Computed values

## M'-YTaO4 (P2/c), (010) surface, 11.1 Å film
PBE results
E_vac − E_CBM: 3.43 eV

## NiIn2 (I4/mcm), (101) surface, 6.3 Å film
PBE results
surface energy σ: 0.69 J m⁻²

## ordered Mg₀.₅Hg₀.₅F₂ (Cmmm), neutral mercury antisite on the magnesium site, under -0.8% of biaxial strain in the (100) plane ({110} on the underlying tetragonal axes), 24-atom cell, from the pure elements
PBE+D3(BJ) results
remark: doubtful: it includes the strain energy of another functional's geometry
E_f: 6.29 eV

## (0 0 1) Cu₂NiSn surface (Cmcm), 8.7 Å film
r2SCAN results
work function φ: 4.65 eV

## (101̄0) epsilon-TaN surface (P6̄2m), 7.5 Å film
PBEsol results
work function φ: 4.36 eV
measured: TaN (phase not stated): work function = 4.3 eV (film, approximate, gate metal)

## CdH₂O₂ (P3̄m1), sheet, 2 layers
rev-vdW-DF2 results
cleaving energy: 0.48 J m⁻²

## ordered In₀.₅Ga₀.₅Se (R3m)
MS2 results
effective mass of electrons: 0.11 m_e

## ordered W₀.₅Mo₀.₅Te₂ (Pmma)
rev-vdW-DF2 results
formation energy: -0.16 eV per atom

## Zr₂Ni (I4/mcm), under +1.2% of biaxial strain in the (001) plane
PBE results
electronic DOS in a window of about ±0.4 eV centered on the Fermi energy: 1.072 states/eV per atom

## Hf5Ga3 (P63/mcm), neutral Hf vacancy (8-fold site), 32-atom cell, Ga-rich
PBEsol results
E_f: 1.95 eV

## (112̄0) Al₂CO surface (P6̄m2), 8.6 Å film
r2SCAN results
calculated band gap Eg: 2.73 eV

## Co₅Pt₄Pd (P4/mmm)
EAM (force field) results
elastic stiffness constant C44: 97.43 GPa

## (0 0 1) PtGe₂ surface (Pnnm), 5.8 Å film
LDA results
remark: doubtful
electronic DOS in a window of about ±0.2 eV centered on the Fermi energy: 0.452 states/eV per atom

## CrS2 (I-42d), (110) surface, 5.4 Å film
LDA results
remark: doubtful: the cells may differ in a second way, such as a distortion that only some of them made, so their differences needn't come from the stated change
work function φ: 6.07 eV

## bct Sn (I4/mmm)
MACE-MPA-0 (machine-learned potential) results
remark: doubtful: it relaxed to a cell whose proportions differ from the given one's by over 8%
volume: 27.5 Å3/atom
measured: volume = 29.51 Å³/atom (diffraction)

## Pb5Se2Te3 (C2/m), (010) surface, 12.6 Å film
r2SCAN results
VBM depth below vacuum: 4.59 eV